Computed values

| Compound | Symmetry | Case | experiment | Method | Remark | Result |
|---|---|---|---|---|---|---|
| hexagonal Ti6SnBi2 | #189 | - | - | DFT-r2SCAN | doubtful: the average over energy may be far from the value at the Fermi level itself, and can even change the other way | mean density of states in a window of roughly ±0.2 eV centred on EF 0.705 states/eV per atom |
| tetragonal TaMnAl2 | #123 | on the lattice of VMnAl2 | - | DFT-HSE06 | doubtful | stiffness matrix element C44 135.8 GPa; Poisson's ratio νH in the Hill approximation 0.263; longitudinal sound velocity vl (polycrystalline) 5.937 km/s; transverse sound velocity vt of the polycrystalline aggregate 3.367 km/s; elastic Debye temperature θD 457.5 K |
| ferruccite (NaBF4) | #63 | - | volume = 12.11 Å³/atom (diffraction) | MACE-MPA-0+D3(BJ) (machine-learned potential) | - | atomic volume 12 Å³ per atom |
| hexagonal SrSi4O9 | #188 | on the lattice of BaSi4O9 | - | DFT-r2SCAN | - | theoretical band gap Eg 4.8 eV |
| tetragonal HfSn3O8 | #89 | - | - | MS-B86bl | - | optical transition energy (median) 8.155 eV |
| orthorhombic CH3BrClF | #62 | - | - | rVV10 | - | ΔEf -0.5 eV/atom |
| orthorhombic Fe7Ni | #47 | +2% biaxial strain in the (100) plane, other dimensions held | - | EAM (force field) | - | strain energy per atom 10.81 meV/atom; avg. in-plane stress (+ = tension) 7.275 GPa |
| tetragonal Rb2MnH4 | #139 | - | - | DFT-r2SCAN | not the ground state; doubtful: it relaxed to a cell whose proportions differ from the given one's by over 8% | atomic volume 17 Å³ per atom |